First-principles data

MgHgAl (P-3m1), (10-10) surface | DFT (r2SCAN) | specific surface energy 0.4 J m⁻²
Br8 Ca3 Sn1 (R-3m) | r2SCAN+rVV10 | volume per atom 33 Å³ per atom
La17GdO24Cl6 (P1) | DFT (r2SCAN) | calculated E_gap 3.5 eV
Mn1 Ni1 (I4_1/amd) | DFT (r2SCAN) | modulus of elasticity in shear 81 GPa | E-modulus 205 GPa
Co1 La1 Si1 (P4/nmm) | DFT (PBEsol) | ΔHf -0.7 eV per atom
NaCa12Sn4SbTe18 (Cm), (130) surface | DFT (r2SCAN) (remark: perhaps lowered by a distortion) | specific surface energy 0.4 J m⁻²
Ba1 Cu1 Sc1 Se3 (Cmcm), (011) facet | DFT (r2SCAN) | specific surface energy 0.5 J m⁻²
magnesia (MgO) (P6_3/mmc) | DFT (r2SCAN) | volume per atom 9 Å³ per atom; vs lab value: MgO (Fm-3m): volume = 9.34 Å³/atom (300 K, diffraction)
LiNi6I12Br (R-3) | r2SCAN+rVV10 | bulk modulus B0 25 GPa
Ca2 Mg1 Re3 (P6_3/mmc) | DFT (r2SCAN) | volume per atom 19 Å³ per atom
NaZn13-type BaCu13 | DFT (r2SCAN) | ρ 8.19 g/cm3 | ΔE vs. competing phases -3 meV atom⁻¹ | energy of cohesion 3.77 eV per atom | DOS at EF 0.33 per eV per atom
Be1 Cu1 Ge1 N4 P1 (I-4) | DFT (r2SCAN) | volume per atom 9 Å³ per atom
SrYSc4Ga2Si2S2 (Pmmn) | DFT (r2SCAN) | bulk modulus B0 84 GPa
Mg1 Se3 Sr2 (Cmc2_1), (110) facet | r2SCAN+rVV10 | specific surface energy 0.6 J m⁻²
Ag1 In3 P2 Te2 (P-4m2) | HSE06 with spin-orbit coupling where it matters, at 300 K | HSE06 density-of-states hole mass mdh 0.30 mₑ
calcite-type aluminum orthoborate | r2SCANh | calculated E_gap 7.9 eV